According to LAK, Nb4Cu3 in P6/mmm has a calculated band gap of 0.0 eV. According to HLE16, Ag3AuSe2 in R32 (on the lattice of Ag3AuS2) has a calculated band gap of 1.7 eV. Experimentally, unstrained Ag3AuSe2 (I4132) has a band gap of 0.9 eV (powder, diffuse reflectance). At the GGA-PBEsol level, SnPtO4 in I4_1md shows a calculated band gap of 0.7 eV. According to r²SCAN, RbMgSbI6 in P312 (at 4 GPa) has a calculated band gap of 2.5 eV. According to HSE06, zinc-blende CdTe in F-43m (+1.5% shear strain between [001] and [110]) has a calculated band gap of 1.5 eV. Measurements on CdTe (F-43m) find a band gap of 1.4 eV (p-type electrode). According to GGA-PBEsol, MgLa2HfO6 in R-3 has a calculated band gap of 4.4 eV. At the HSE06 level, MgAl2O4 spinel in Fd-3m (+0.8% uniaxial strain along [110]) shows a calculated band gap of 7.1 eV. At the HSE06 level, Hf4InGaO2 in P-6m2 shows a calculated band gap of 0.0 eV.